Simulation summary

formula  space group  case  method  remark  formation enthalpy [eV atom⁻¹]  experimental value
Si5C2Ge2Sn  R3m, rhombohedral  -  LDA  -  0.47  -
Cs2AgBi  Cmcm, orthorhombic  -  PET-OMat-S (machine-learned potential)  -  -0.33  -
2H-BaMnO3  P63/mmc, hexagonal  -  PBEsol  not the ground state; doubtful: it includes the strain energy of another functional's geometry  -2.49  -
rhombohedral Sb2Se3  R-3m  sheet, 1 layer  PBE+D3  -  -0.19  -
WMoTeS3  -  isolated sheet  SevenNet-l3i5 (machine-learned potential)  -  -0.66  -
Si2CGe  Pmn21, orthorhombic  -  PBE+D3(BJ)  -  0.27  -
In2Al3As4Sb  Cm  -  r²SCAN  -  -0.46  -
Mg2AuCd  Fm-3m, cubic  -  MACE-MPA-0 (machine-learned potential)  -  -0.35  -
InGa5Al2Se8  P3m1, trigonal  -  SevenNet-l3i5+D3(BJ) (machine-learned potential)  -  -0.57  -
NbWCN  P3m1  -  PET-OMat-S (machine-learned potential)  -  -0.59  -
MgIn2S4  Fd-3m, cubic  -  PBEsol  -  -0.86  -
Ba2SrTi3O9  Amm2, orthorhombic  -  MACE-MPA-0 (machine-learned potential)  -  -3.25  -
NbMoS4  C2/m, monoclinic  isolated sheet, 1L  PBE+D3(BJ)  -  -0.97  -
3C-SiC  F-43m, cubic  -  r²SCAN  doubtful: it includes the strain energy of another functional's geometry  -0.32  formation enthalpy -73.1 kJ/mol (give or take 0.033, at 298 K)
GeCSn14  F-43m, cubic  -  rSCAN  doubtful: it includes the strain energy of another functional's geometry  0.23  -
Nb4AsN3  C2, monoclinic  -  PBE  -  -0.66  -